First-principles data

A neutral Hf-on-Mo antisite in Hf4MoPd3 (space group P4/mmm) (32-atom cell, from the pure elements) was studied in PBEsol, where its defect formation energy equals 0.81 eV.

Within N12, the (110) face of SnMoO4 (space group I41md, #109) (4.7 Å film) (remark: not the ground state) is found to have an E_vac − E_VBM of 6.62 eV.

Within rVV10, Sb incorporated on the Ta sublattice (Sb_{Ta}) in 1T-tantalum disulfide (1 in 9) is found to have a density of states N(E) averaged over approximately E_F ± 0.4 eV of 0.430 states/eV per atom.

Co2PtCu4Al3 (space group P3m1) was studied in r2SCAN, where its density of states N(E) averaged over approximately E_F ± 0.4 eV equals 0.470 states/eV per atom, its spin polarisation of the electronic states near the Fermi level equals -23.94 % and its largest single-site spin moment (m_max) equals 1.827 Bohr magnetons.

Be2Zn3SSe4 (space group I-4m2) was studied in PBEsol (remark: without LO-TO splitting), where its maximum zone-center phonon frequency (no LO-TO splitting) equals 541 1/cm.

Li incorporated on the Mg sublattice (Li_{Mg}) (site 1 of 2) in CaMg6Y (space group P4/mmm, #123) (1 in 24) was studied in r2SCAN, where its lattice constant a equals 6.705 Å, its lattice constant c equals 4.647 Å, its mean dopant-site bond length (CN = 12) equals 3.333 Å and its relative change in volume per atom equals 0.014 %.

Mo2CoNi2Si4 (space group P-3m1, #164) was studied in PET-OMat-S (machine-learned potential), where its formation energy per atom equals -0.16 eV atom⁻¹.

Ti8CdCu3 (space group C2/m, #12) was studied in PET-MAD-S 1.6 (machine-learned potential), where its formation energy per atom equals -0.07 eV atom⁻¹.

Pb incorporated on the Sb sublattice (Pb_{Sb}) in Zr6RhSb2 (space group P31m, #157) (1 in 6) was studied in vdW-DF3-opt1 (remark: doubtful: it includes the strain energy of another functional's geometry), where its energy of substitution equals 1.36 eV.

Within HSE06, Rb2Ag2CdHgSe4 (space group C222, #21) is found to have a theoretical band gap of 1.23 eV.

Within PBEsol, TlHgInBrCl5 (space group P1, #1) is found to have an orientationally averaged electronic relative permittivity ε_r,∞ of 3.834 and a mean long-wavelength refractive index of 1.958.

Within r2SCAN, the (001) face of Zr2CuSi4 (space group Cmcm, #63) (7.3 Å film) is found to have a γ_surf of 1.82 J/m^2.

Se incorporated on the Br sublattice (Se_{Br}) in Ba2H3Br (space group P-3m1, #164) (1 in 9) was studied in r2SCAN, where its lattice constant a equals 4.456 Å, its lattice constant c equals 7.625 Å, its mean dopant-site bond length (CN = 14) equals 3.592 Å and its relative change in volume per atom equals -0.015 %.

The (100) surface of Ta6Nb5 (space group C2/m) (11.7 Å film) was studied in PBEsol, where its workfunction equals 3.64 eV.

HfZrCu6 (space group R-3) was studied in MACE-MPA-0 (machine-learned potential), where its average volume per atom equals 14.6 Å^3/atom.

Within SevenNet-l3i5 (machine-learned potential), Sr3MgIn (space group Cmcm, #63) is found to have an incompressibility of 19 GPa.

VNi (space group P4/mmm, #123) was studied in r2SCAN, where its average volume per atom equals 11.6 Å^3/atom.

Within PET-OMat-S (machine-learned potential), neutral antisite Sn on the S sublattice (Sn_{S}) (next to 3 Sn) in a sheet of Sn2PtS6 (27-atom cell, from the pure elements) is found to have a defect formation energy of 2.47 eV.

Within PBEsol, Sc4C2F (space group R-3m, #166) is found to have an average volume per atom of 14.7 Å^3/atom.

TiVGe (space group Pnma, #62) was studied in PET-MAD-S 1.6 (machine-learned potential) (remark: without LO-TO splitting), where its maximum zone-center phonon frequency (no LO-TO splitting) equals 347 1/cm.

Within PBEsol, AuCu3-type TbTl3 (remark: not the ground state; doubtful) is found to have a mean Fermi speed of 1.856 10⁵ m/s and a spin polarisation of the electronic states near the Fermi level of -77.08 %.

Within PBEsol, Mg4Rh2Ag3 (space group P-3m1, #164) is found to have a lowest zone-centre optic mode frequency (negative when imaginary) of 70.77 1/cm.

Within r2SCAN+SOC, the (101) face of V2Pt (space group I4/mmm, #139) (12.9 Å film) is found to have a density of states N(E) averaged over approximately E_F ± 0.2 eV of 0.953 states/eV per atom.

Pd incorporated on the Ge sublattice (Pd_{Ge}) in tetragonal copper cadmium germanium selenide (1 in 5) was studied in HSE06, where its theoretical maximum bandgap in the neighbourhood of the Fermi energy equals 0.254 eV and its theoretical highest occupied to lowest unoccupied eigenvalue gap equals 0.053 eV. Measurements on Cu2CdGeSe4 (I-42m) find an optical gap of 1.2 eV (taken as a direct gap, at 300 K, from a Tauc plot of absorption, on a single crystal).